Calculated properties

When HSe2Y (P21/m) is calculated with rVV10, the atomic volume is 24.4 Å³ per atom.
We ran r2SCAN on ScZn6Zr (P-6m2) and found that its atomic volume is 16.0 Å³ per atom.
We ran r2SCAN on ordered Mg0.5Hg0.5S (R-3m) (remark: without LO-TO splitting) and found that its ω_max(Γ) is 389 cm^-1.
When Ge2SSbScSe4 (Cm) is calculated with r2SCAN, the atomic volume is 25.4 Å³ per atom.
We ran HISS on Al5W (R32) (+2.4% uniaxial strain along [1-100]) and found that its calculated band gap is 0.00 eV.
When Cu2LaO2ScTe2 (P4mm) is calculated with PBEsol, the wavenumber of the lowest-lying optical phonon at the Brillouin zone centre (negative if imaginary) is 42.60 cm^-1.
We ran revPBE0 on CuLaO3 (Ama2) and found that its θ_D from elastic constants is 427.1 K.
We ran GFN1-xTB (tight binding) on As2B4PSb (Pmm2) and found that its θ_D from elastic constants is 646.6 K.
We ran PBEsol on Pd3Sc2Ti (Cmmm) and found that its atomic volume is 16.8 Å³ per atom.
We ran r²SCAN+SOC on Mo4TaW3 (Pmmm) (remark: doubtful) and found that its density of states N(E) averaged over approximately E_F ± 0.2 eV is 0.459 states/eV per atom.
We ran PET-OMat-S (machine-learned potential) on GeTiZr (I4/mmm) (remark: without LO-TO splitting) and found that its ω_max(Γ) is 300 cm^-1.
We ran LDA on Cu4Te4Ti (I-42m) (+0.75% uniaxial strain along [110]) and found that its energy difference ΔE with respect to the unstrained lattice is 0.337 meV atom⁻¹ and its uniaxial stress σ (positive in tension) is 0.631 GPa.
We ran SCAN on CaSiN2 (I-42d) and found that its atomic volume is 12.0 Å³ per atom. In experiments on CaSiN2 (Pbca), the volume is 12.11 Å³/atom (150 K, diffraction).
We ran r2SCAN on H6IrNaPb (P3m1) (remark: without LO-TO splitting) and found that its ω_max(Γ) is 2067 cm^-1.
We ran r2SCAN on LiAgTe (F-43m) (remark: without LO-TO splitting) and found that its ω_max(Γ) is 202 cm^-1.
We ran TASK on Cl2SeZn2 (P-3m1) and found that its conduction-band effective mass is 0.34 m_0.
When ordered Si0.5Ge0.5O2 (Pnc2) is calculated with r²SCAN+D3(BJ)-ATM (remark: without LO-TO splitting), the ω_max(Γ) is 884 cm^-1.
When Pt2Ta (I4/mmm) is calculated with r²SCAN-L, the density of states N(E) averaged over approximately E_F ± 0.2 eV is 0.407 states/eV per atom and the mean Fermi velocity ⟨v_F⟩ is 5.199 10⁵ m/s.
We ran MS0 on Cu2InMg3 (P4/mmm) (-0.75% biaxial strain in the (001) plane) (remark: doubtful: the k-mesh, or the interpolation on it, may be too coarse) and found that its energy difference ΔE with respect to the unstrained lattice is 0.798 meV atom⁻¹ and its direction-averaged in-plane stress σ_ip (positive for tension) is -0.795 GPa.
When Ba2Ca2IBr7 (Cm) is calculated with PET-OMat-S+D3(BJ) (machine-learned potential) (remark: without LO-TO splitting), the ω_max(Γ) is 200 cm^-1.
When Fe3NiZr8 (P422) is calculated with PBEsol, the longitudinal acoustic velocity (polycrystalline average) is 4.807 km s⁻¹, the transverse elastic wave velocity in the polycrystal is 2.077 km s⁻¹ and the θ_D from elastic constants is 266.6 K.
When ordered Sc0.25Ga0.5Al0.25N (Amm2) is calculated with GW (G₀W₀@r²SCAN), the calculated band gap is 3.72 eV.
When AgCaGaLa (F-43m) (on the lattice of CaLaCuGa) is calculated with PET-OMat-S (machine-learned potential), the wavenumber of the lowest-lying optical phonon at the Brillouin zone centre (negative if imaginary) is 84.87 cm^-1.
We ran HSE06 on BaCuSn2Ge (I4mm) and found that its bulk elastic modulus is 55 GPa.